Calculated properties

WC predicts that rhombohedral Ag1 Al1 (space group R-3m, No. 166) has a calculated band gap of 0.00 eV. PBE0 gives monoclinic Al2 As1 P1 (space group Cm, No. 8) (at 1.5 GPa) a calculated band gap of 2.79 eV. PBE0@PBE predicts that triclinic Al1 As6 Ga3 In2 (space group P1, No. 1) (+2.4% biaxial strain in the (001) plane) has a calculated band gap of 1.29 eV. r2SCAN gives Mo2Ru3 (space group R-3m) (+2% biaxial strain in the (10-10) plane) a calculated band gap of 0.00 eV. PBE gives Sr-fresnoite (Sr₂TiSi₂O₈) a calculated band gap of 4.00 eV. r2SCAN predicts that VO2 (space group P42/mnm) (on the lattice of TaO2) has a calculated band gap of 0.00 eV. Experiment gives unstrained VO2 (monoclinic) a band gap of 0.6 eV (semiconducting phase, approximate value). LDA predicts that K3TaO8 (space group I-42m) (+1.5% biaxial strain in the (001) plane) has a calculated band gap of 3.06 eV. HSE06@PBE gives orthorhombic Ge1 O6 Si2 (space group C222, No. 21) (-0.8% biaxial strain in the (010) plane) a calculated band gap of 6.39 eV. PBEsol gives monoclinic Al3 Ga3 In1 N7 (space group Cm, No. 8) a calculated band gap of 1.77 eV. PBEsol predicts that h-BN (space group P6₃/mmc, No. 194) (+1% uniaxial strain along [1-100]) has a calculated band gap of 3.39 eV. Experiment gives unstrained BN (h-BN, P63/mmc) a band gap of 6.1 eV. r2SCAN gives tetragonal Cd1 Mg2 Te4 Zn1 (space group P-42m, No. 111) (+2% uniaxial strain along [100]) a calculated band gap of 2.07 eV. PBEsol predicts that a two-dimensional crystal of Ge1 S1 Se1 (+1% biaxial strain in its plane) (remark: doubtful: the gap is so narrow that the bands may be crossed or inverted) has a calculated band gap of 0.10 eV. PBEsol predicts that monoclinic Al1 In2 N4 Sc1 (space group P2/m, No. 10) (+1% biaxial strain in the (001) plane) has a calculated band gap of 0.85 eV. PBE+D3(BJ) predicts that orthorhombic Mo2 Se8 Ta1 W1 (space group Pmm2, No. 25) (+3% biaxial strain in the (010) plane) has a calculated band gap of 0.00 eV. PBE0@PBE predicts that W4Se7Te (space group P3m1) (-3% biaxial strain in the (0001) plane) has a calculated band gap of 1.84 eV. HSE06@PBE predicts that a two-dimensional crystal of Ge1 Se1 (+2.4% uniaxial strain along a shortest lattice vector, other dimensions held) has a calculated band gap of 1.35 eV. PBEsol gives trigonal Mo1 N3 Zr2 (space group P-3m1, No. 164) (-2.4% uniaxial strain along [0001]) a calculated band gap of 0.00 eV. WC gives rhombohedral N7 Sc5 Y2 (space group R-3m, No. 166) a calculated band gap of 0.00 eV. PW91 gives tetragonal Hf1 Ru2 Y1 (space group P4/mmm, No. 123) (-3.6% biaxial strain in the (001) plane) a calculated band gap of 0.00 eV. GW (G₀W₀@PBE) gives β-NaS (space group P6₃/mmc, No. 194) (+1% uniaxial strain along [0001]) a calculated band gap of 2.83 eV. PBE+D3(BJ)-ATM predicts that NbO2 (space group I41/amd) (-1% biaxial strain in the (001) plane) has a calculated band gap of 0.00 eV. When unstrained NbO2 (I41/a) is measured, the band gap is 0.88 eV. PBE gives monoclinic Br2 Mn1 (space group C2/m, No. 12) (+4.5% shear strain between [010] and [001]) a calculated band gap of 1.66 eV. As measured, Br2 Mn1 (P-3m1) has a band gap of 5.1 eV (film, 2 layers, 1.7 K, scanning tunnelling spectroscopy). HSE06@PBE predicts that monoclinic In4 S1 Se2 Te1 (space group Cm, No. 8) has a calculated band gap of 0.64 eV. r²SCAN+D3(BJ) gives tetragonal Al3 As4 B1 (space group P-4m2, No. 115) a calculated band gap of 1.15 eV. GW (G₀W₀@PBE) gives α-CaF₂ (-0.5% uniaxial strain along [001]) a calculated band gap of 10.40 eV. In experiments on unstrained CaF2 (Fm-3m), the band gap is 11.8 eV. HSE06@PBE predicts that orthorhombic Ge2 Si3 Sn1 (space group Imm2, No. 44) (+1% biaxial strain in the (001) plane) has a calculated band gap of 0.74 eV. optB88-vdW gives orthorhombic Ca1 Ge1 O2 Pb5 Sn1 (space group Amm2, No. 38) a calculated band gap of 0.00 eV. HSE06@PBE gives rhombohedral Al1 In1 O3 (space group R32, No. 155) (+1.6% biaxial strain in the (11-20) plane) a calculated band gap of 4.01 eV. PBE gives rutile GeO₂ (+1% biaxial strain in the (001) plane) a calculated band gap of 1.07 eV. In experiments on unstrained GeO2 (rutile, P42/mnm), the band gap is 4.68 eV. HSE06 gives a two-dimensional crystal of Ga1 Se1 a calculated band gap of 2.70 eV. HSE06@PBE predicts that tetragonal In1 Na1 Te2 (space group I4/mcm, No. 140) has a calculated band gap of 1.31 eV. r²SCAN+rVV10 predicts that monoclinic Hf1 N8 Pb1 Si4 (space group Pm, No. 6) has a calculated band gap of 1.32 eV.